Computed values

When PbSi7C4Ge4 (space group P3m1, no. 156) is calculated with PBEsol, the mean atomic volume is 15 Å^3/atom.
When wurtzite AlN is calculated with r2SCAN, the mean atomic volume is 10 Å^3/atom. Experimentally, it has a volume of 10.43 Å³/atom (diffraction).
When MoOF2 (space group P4/mmm, no. 123) (at 3 GPa) is calculated with LDA (remark: doubtful), the mean atomic volume is 14 Å^3/atom.
We ran PBEsol on ordered Sc0.8Al0.2N (space group R-3m, no. 166) and found that its mean atomic volume is 11 Å^3/atom.
When TiHfCN (space group R3m, no. 160) (-0.5% uniaxial strain along [11-20]) is calculated with PET-MAD-S 1.6 (machine-learned potential), the mean atomic volume is 11 Å^3/atom.
We ran PBEsol on ideal beta-cristobalite GeO2 and found that its mean atomic volume is 21 Å^3/atom. Experiment gives GeO2 (P42/mnm) a volume of 9.23 Å³/atom (diffraction).
We ran r2SCAN on B1 TaC and found that its mean atomic volume is 11 Å^3/atom. As measured, it has a volume of 11.04 Å³/atom (diffraction).
When Y6ScInN8 (space group C2/m, no. 12) (+1.5% uniaxial strain along [100]) is calculated with PBEsol, the mean atomic volume is 14 Å^3/atom.
When InBAl2Sb4 (space group Pmm2, no. 25) is calculated with revPBE, the mean atomic volume is 29 Å^3/atom.
We ran AM05 on Al3AsSb2 (space group I-4m2, no. 119) and found that its mean atomic volume is 27 Å^3/atom.
When CuPt-type In0.5Ga0.5As (+1.5% biaxial strain in the (0001) plane) is calculated with r2SCAN+D3(BJ), the mean atomic volume is 26 Å^3/atom.
When AlInN2 (space group C2/m) is calculated with AM05, the mean atomic volume is 11 Å^3/atom.
When ordered Nb3Al0.5In0.5 (space group Pm-3, no. 200) is calculated with SevenNet-l3i5 (machine-learned potential), the mean atomic volume is 18 Å^3/atom.
When Ce3ZrO8 (space group C2/m, no. 12) (+1.5% biaxial strain in the (100) plane) is calculated with PET-OMat-S (machine-learned potential), the mean atomic volume is 13 Å^3/atom.
When TiSi3O8 (space group C2, no. 5) is calculated with PBE, the mean atomic volume is 18 Å^3/atom.
We ran GFN1-xTB (tight binding) on ordered In0.4Ga0.6As (space group R3m, no. 160) (-2% biaxial strain in the (0001) plane) and found that its mean atomic volume is 24 Å^3/atom.
When L12 TiPd3 is calculated with PBEsol, the mean atomic volume is 14 Å^3/atom. Measurements on it find a volume of 13.94 Å³/atom (diffraction).
We ran GFN1-xTB (tight binding) on NbW3S2Se6 (space group Pm, no. 6) and found that its mean atomic volume is 18 Å^3/atom.
When FeCoPtNi (space group Pmmm, no. 47) (-1% biaxial strain in the (001) plane) is calculated with EAM (force field), the mean atomic volume is 12 Å^3/atom.
When PbSnAs2 (space group R3m, no. 160) (+1.6% biaxial strain in the (0001) plane) is calculated with SevenNet-l3i5+D3(BJ) (machine-learned potential), the mean atomic volume is 34 Å^3/atom.
We ran PBE on BiMn2PO6 (space group R3m, no. 160) and found that its mean atomic volume is 13 Å^3/atom.
When α-quartz SiO2 (space group P3_221, no. 154) is calculated with PBEsol, the mean atomic volume is 13 Å^3/atom. In experiments on it, the volume is 12.58 Å³/atom (298 K, diffraction).
When Ge4SSe2Te (space group Pm, no. 6) (Pm order with 67% unlike pairs) is calculated with rVV10, the mean atomic volume is 26 Å^3/atom.
We ran optB88-vdW on Hf2NbMoC4 (space group R3m, no. 160) and found that its mean atomic volume is 12 Å^3/atom.